crystal; space group; method; mean atomic volume [Å^3/atom]; experiment
orthorhombic Ni2MnLa2; Immm, #71; DFT (r2SCAN); 21; -
monoclinic Y6CTe5; C2/m, #12; r²SCAN+rVV10; 27; -
ScCrO4; Fddd; r²SCAN+U; 12; -
trigonal MnCaTlBr6; P-3, #147; r²SCAN+U+rVV10; 32; -
orthorhombic PSI; P212121, #19; r²SCAN+rVV10; 29; -
FeCr3(PO4)6; P1; r²SCAN+U; 12; -
monoclinic Ba2Mn3Se6O18; P21/c, #14; r²SCAN+U; 15; volume 15.05 Å³/atom (diffraction)
monoclinic InMg2Ge; P21/m, #11; DFT (r2SCAN); 21; -
PbCrO4; Pnma; DFT (r2SCAN); 15; volume 14.40 Å³/atom (diffraction)
Nb2MnPd9; P4/mmm; DFT (r2SCAN); 15; -
orthorhombic PbCs2O3; Cmcm, #63; DFT (r2SCAN); 23; -
monoclinic Rh2CoSe6; C2/m, #12; DFT (r2SCAN); 19; -
ZrTiW; Imma; DFT (r2SCAN); 19; -
triclinic C10H10N2S6; P-1, #2; r²SCAN+rVV10; 12; -
tetragonal InRh5Sr2Si2; P4/mbm, #127; DFT (r2SCAN); 18; -
tetragonal Ag2RhY; P4/mmm, #123; DFT (r2SCAN); 18; -
monoclinic Al2Cu4La3; C2/m, #12; DFT (r2SCAN); 21; -
monoclinic CrMnSbF6; C2/c, #15; r²SCAN+U; 16; -
orthorhombic CuRh4Zr3; Pmmm, #47; DFT (r2SCAN); 16; -
orthorhombic Al2ZnSr2; Immm, #71; DFT (r2SCAN); 27; -
orthorhombic PtNi3; Pmm2, #25; DFT (r2SCAN); 12; -
Y2Ag3Zn; Pmm2; DFT (r2SCAN); 21; -
C12H2F8N2S4; P21/c; r²SCAN+rVV10; 13; -
monoclinic UTl2I2Br4; C2/m, #12; r²SCAN+U; 39; -
orthorhombic PdMo5Nb6; Immm, #71; DFT (r2SCAN); 17; -
BaNiAuGa2; P4/nmm; DFT (r2SCAN); 21; -
cubic SnCuNiY; F-43m, #216; DFT (r2SCAN); 17; -
Ca2RhSn2; C2/m; DFT (r2SCAN); 25; -
rhombohedral C12H30N2O7; R3, #146; r²SCAN+rVV10; 7; -
rhombohedral ordered Ba0.25Sr0.375Ca0.375; R32, #155; DFT (r2SCAN); 56; -
monoclinic InSc2Tl3Se6; C2/m, #12; r²SCAN+rVV10; 26; -
hexagonal Sn3Rh2NiSc3; P-62m, #189; DFT (r2SCAN); 18; -